{"formula": "wolframite-type O4ScTa", "case": "-0.5% uniaxial strain parallel to [100]", "xc": "GGA-PBE", "lattice constant a [Å]": 4.809, "lattice constant b [Å]": 5.761, "lattice constant c [Å]": 5.159, "density [g/cm³]": 6.738, "mean distance to the nearest neighbour [Å]": 1.968, "shortest distance from Sc to its first shell of neighbours [Å]": 2.090}
{"formula": "ZnGeO2", "sg": "Cmc21", "case": "at 3 GPa", "xc": "rev-vdW-DF2", "lattice constant a [Å]": 4.261, "lattice constant b [Å]": 4.683, "lattice constant c [Å]": 9.255, "density [g/cm³]": 6.114, "mean distance to the nearest neighbour [Å]": 1.908, "shortest distance from Ge to its first shell of neighbours [Å]": 1.856}
{"formula": "Li2IrOsO6", "sg": "R-3", "case": "-1% biaxial strain in the (0001) plane", "xc": "GGA-PBE", "lattice constant a [Å]": 5.077, "lattice constant c [Å]": 13.39, "density [g/cm³]": 8.204, "mean distance to the nearest neighbour [Å]": 1.911, "shortest distance from Os to its first shell of neighbours [Å]": 1.933, "longest distance from Os to its first shell of neighbours [Å]": 1.933}
{"formula": "monoclinic ordered Hf1.5Zr0.5CN", "sg": "Pm", "case": "+0.5% uniaxial strain parallel to [001]", "xc": "GGA-PBEsol", "lattice constant a [Å]": 5.589, "lattice constant b [Å]": 3.228, "lattice constant c [Å]": 5.623, "density [g/cm³]": 11.79, "mean distance to the nearest neighbour [Å]": 2.274, "shortest distance from N to its first shell of neighbours [Å]": 2.272}
{"formula": "GeO2", "sg": "Cc", "case": "-0.75% biaxial strain in the (001) plane", "xc": "GGA-PBE", "lattice constant a [Å]": 5.159, "lattice constant b [Å]": 8.965, "lattice constant c [Å]": 8.670, "density [g/cm³]": 3.467, "mean distance to the nearest neighbour [Å]": 1.760, "shortest distance from Ge to its first shell of neighbours [Å]": 1.755, "measured": "unstrained GeO2 (tetragonal, P42/mnm): density = 6.239 g/cm³ (298 K)"}
{"formula": "CsCl-type CsH", "sg": "Pm-3m", "xc": "GGA-PBE", "lattice constant a [Å]": 3.858, "density [g/cm³]": 3.871, "mean distance to the nearest neighbour [Å]": 3.342, "shortest distance from Cs to its first shell of neighbours [Å]": 3.342, "longest distance from Cs to its first shell of neighbours [Å]": 3.342, "measured": "a = 3.82 Å (powder, 100 K); CsH (cubic, Fm-3m): density = 3.41 g/cm³"}
{"formula": "orthorhombic Mo2NbW3", "sg": "Amm2", "case": "+2.25% uniaxial strain parallel to [010]", "xc": "r²SCAN", "lattice constant a [Å]": 3.171, "lattice constant b [Å]": 4.618, "lattice constant c [Å]": 13.37, "density [g/cm³]": 14.19, "mean distance to the nearest neighbour [Å]": 2.717, "shortest distance from Mo to its first shell of neighbours [Å]": 2.697}
{"formula": "cubic GaMg3V2", "sg": "Fd-3m", "xc": "GGA-PBE", "lattice constant a [Å]": 12.21}
{"formula": "monoclinic ordered Sn0.5Ge0.5Se0.125Te0.875", "sg": "Cm", "case": "-0.75% biaxial strain parallel to (100)", "xc": "r²SCAN", "lattice constant a [Å]": 30.40, "lattice constant b [Å]": 4.275, "lattice constant c [Å]": 7.448, "density [g/cm³]": 5.980, "mean distance to the nearest neighbour [Å]": 2.827, "shortest distance from Se to its first shell of neighbours [Å]": 2.573}
{"formula": "tetragonal ordered MnS0.5Se0.5", "sg": "P4mm", "xc": "rVV10", "lattice constant a [Å]": 3.974, "lattice constant c [Å]": 5.296, "density [g/cm³]": 4.387, "mean distance to the nearest neighbour [Å]": 2.391, "shortest distance from Se to its first shell of neighbours [Å]": 2.490, "longest distance from Se to its first shell of neighbours [Å]": 2.490}
{"formula": "ScGaO3", "sg": "R32", "case": "+2% biaxial strain in the (0001) plane", "xc": "GGA-PBE", "lattice constant a [Å]": 5.315, "lattice constant c [Å]": 13.88, "density [g/cm³]": 4.775, "mean distance to the nearest neighbour [Å]": 2.039, "shortest distance from Sc to its first shell of neighbours [Å]": 2.064, "longest distance from Sc to its first shell of neighbours [Å]": 2.243}
{"formula": "tetragonal O2Zr", "sg": "P4_2/nmc", "case": "at 4 GPa", "xc": "GGA-PBE", "lattice constant a [Å]": 3.602, "lattice constant c [Å]": 5.217, "density [g/cm³]": 6.046, "mean distance to the nearest neighbour [Å]": 2.079, "shortest distance from O to its first shell of neighbours [Å]": 2.079, "longest distance from O to its first shell of neighbours [Å]": 2.079, "measured": "O2Zr (tetragonal, P42/nmc) at ambient pressure: a = 5.11 Å (face-centred fluorite-type cell), density = 6.09 g/cm³ (ceramic, Y2O3-stabilised)"}
{"formula": "GaAl3As3Sb", "sg": "Ima2", "xc": "GGA-PBEsol", "lattice constant a [Å]": 8.197, "lattice constant b [Å]": 8.204, "lattice constant c [Å]": 11.61, "density [g/cm³]": 4.231, "mean distance to the nearest neighbour [Å]": 2.485}
{"formula": "rhombohedral Cr2CuGaSe6", "sg": "R3", "case": "+1% uniaxial strain parallel to [0001]", "xc": "GGA-PBEsol", "lattice constant a [Å]": 6.344, "lattice constant c [Å]": 16.71, "density [g/cm³]": 6.084, "mean distance to the nearest neighbour [Å]": 2.408, "shortest distance from Cr to its first shell of neighbours [Å]": 2.425, "longest distance from Cr to its first shell of neighbours [Å]": 2.516}
{"formula": "monoclinic C5Ge4Si5", "sg": "Cm", "xc": "r²SCAN", "lattice constant a [Å]": 15.37, "lattice constant b [Å]": 3.308, "lattice constant c [Å]": 8.082, "density [g/cm³]": 4.255, "mean distance to the nearest neighbour [Å]": 1.916, "β of the conventional cell [°]": 111.2}
{"formula": "trigonal ordered Si0.5Ge0.25Sn0.25", "sg": "P3m1", "case": "-3% biaxial strain parallel to (0001)", "xc": "GGA-PBE", "lattice constant a [Å]": 3.990, "lattice constant c [Å]": 6.871, "density [g/cm³]": 4.340, "mean distance to the nearest neighbour [Å]": 2.453, "shortest distance from Ge to its first shell of neighbours [Å]": 2.426, "longest distance from Ge to its first shell of neighbours [Å]": 2.437}
{"formula": "trigonal HfN3RuV", "sg": "P3m1", "case": "at 4.5 GPa", "xc": "GGA-PBE", "remark": "doubtful: the cell's symmetry or starting geometry may have kept it from a lower structure", "lattice constant a [Å]": 3.139, "lattice constant c [Å]": 7.033, "density [g/cm³]": 10.31, "mean distance to the nearest neighbour [Å]": 2.102, "mean distance from the Ru site to its 6 nearest neighbours [Å]": 2.145}
{"formula": "hexagonal B2Co3Zr", "sg": "P6/mmm", "xc": "GGA-PBEsol", "lattice constant a [Å]": 4.813, "lattice constant c [Å]": 3.000, "density [g/cm³]": 7.993, "mean distance to the nearest neighbour [Å]": 2.167, "shortest distance from B to its first shell of neighbours [Å]": 2.045, "longest distance from B to its first shell of neighbours [Å]": 2.045, "measured": "a = 4.863, c = 3.043 Å (diffraction)"}
{"formula": "tetragonal ordered BaZr0.5Ti0.5O3", "sg": "P4/mmm", "xc": "r²SCAN", "lattice constant a [Å]": 5.784, "lattice constant c [Å]": 4.127, "density [g/cm³]": 6.130, "mean distance to the nearest neighbour [Å]": 2.187}
{"formula": "Co3Ni4Cu3", "sg": "P3m1", "case": "+2% biaxial strain in the (0001) plane", "xc": "r²SCAN", "lattice constant a [Å]": 2.525, "lattice constant c [Å]": 20.18, "density [g/cm³]": 8.979, "mean distance to the nearest neighbour [Å]": 2.468, "shortest distance from Ni to its first shell of neighbours [Å]": 2.447, "longest distance from Ni to its first shell of neighbours [Å]": 2.526}
{"formula": "hexagonal Co3O8Zn2", "sg": "P6_3mc", "xc": "r²SCAN", "lattice constant a [Å]": 5.646, "lattice constant c [Å]": 9.232, "density [g/cm³]": 5.676, "mean distance to the nearest neighbour [Å]": 1.872, "shortest distance from Co to its first shell of neighbours [Å]": 1.817, "longest distance from Co to its first shell of neighbours [Å]": 1.927}
{"formula": "monoclinic CoPdSi2", "sg": "P2_1", "case": "+0.5% biaxial strain parallel to (001)", "xc": "GGA-PBE", "lattice constant a [Å]": 4.664, "lattice constant b [Å]": 4.687, "lattice constant c [Å]": 4.624, "density [g/cm³]": 7.284, "mean distance to the nearest neighbour [Å]": 2.400, "shortest distance from Pd to its first shell of neighbours [Å]": 2.441}
{"formula": "tetragonal ordered PbHf0.5Ti0.5O3", "sg": "I4/m", "xc": "GGA-PBEsol", "lattice constant a [Å]": 5.638, "lattice constant c [Å]": 8.076, "density [g/cm³]": 9.533, "mean distance to the nearest neighbour [Å]": 2.110}
{"formula": "EuFe3Al2", "sg": "P6/mmm", "xc": "PBE+U", "lattice constant a [Å]": 9.060, "lattice constant c [Å]": 4.144}